Task: estimate the r2SCAN result for an Al-for-Cd substitution (Al_Cd) (site 2 of 2) in orthorhombic CdTe (cadmium telluride) (Pmmn) (substituted fraction x = 1/12).
Answer: a-axis lattice constant 4.628 angstrom, b-axis lattice constant 14.35 angstrom, c-axis length 6.816 angstrom, mean dopant-site bond length (CN = 4) 2.685 angstrom and volume change per atom -1.323 %

Task: estimate the PBEsol result for tetragonal Y5RhPd4 intermetallic (P4/mmm).
Answer: formation energy -0.85 eV per atom

Q: What does PBEsol+D3(BJ) give for trigonal BeCdSSe (P3m1)?
A: The directionally averaged hole effective mass (harmonic mean) is 0.345 mₑ.

Task: estimate the LDA result for a neutral Cu interstitial in Y2CS (R-3m) (28-atom cell).
Answer: computed occupied-unoccupied gap 0.000 eV

Task: estimate the r2SCAN+D3(BJ) result for orthorhombic InB3N3P (Amm2).
Answer: volume 19.2 Å^3/atom

Task: estimate the mBEEF result for a Sn-for-Al substitution (Sn_Al) (15-fold site) in monoclinic Ir2Al8Ge (iridium aluminum germanide) (C2/m) (6.25% Sn-doped).
Answer: DOS within ~0.4 eV of E_F 0.220 states/eV per atom

Task: estimate the PET-MAD-S 1.6 (machine-learned potential) result for Sr3Pd2Sn3 (C2/m).
Answer: lowest zone-center optical phonon frequency (negative if imaginary) -26.43 cm^-1

Q: What does HSE06 give for orthorhombic Ba2In2O5 (barium indium oxide) (Ima2)?
A: The computed maximum bandgap in the neighbourhood of the Fermi energy is 2.188 eV and the computed occupied-unoccupied gap is 2.188 eV.
In the lab, Ba2In2O5 (Ima2) shows an optical gap of 2.94 eV (at an unstated temperature, by diffuse reflectance spectroscopy, on a polycrystal).

Q: What does PBEsol give for the (010) surface plane of orthorhombic Nb2WRuO8 (niobium tungsten ruthenium oxide) (Cmmm) (d_slab = 3.4 Å) (remark: doubtful: a missing or small moment may come from starting with too little spin, or none)?
A: The DOS within ~0.2 eV of E_F is 0.984 states/eV per atom.

Task: estimate the HSE06 result for orthorhombic CsRbNa2SeS (Imm2).
Answer: computed energy band gap 3.10 eV

Q: What does r2SCAN+D4+SOC give for the (110) surface plane of tetragonal In2SbSe (P4/mmm) (d_slab = 11.9 Å) (remark: doubtful: it includes the strain energy of another functional's geometry)?
A: The surface energy σ is 0.38 J m-2.

Task: estimate the r2SCAN+SOC result for the (0001) surface plane of trigonal Sr2PtSn6 intermetallic (P-3m1) (d_slab = 6.0 Å).
Answer: work function 3.48 eV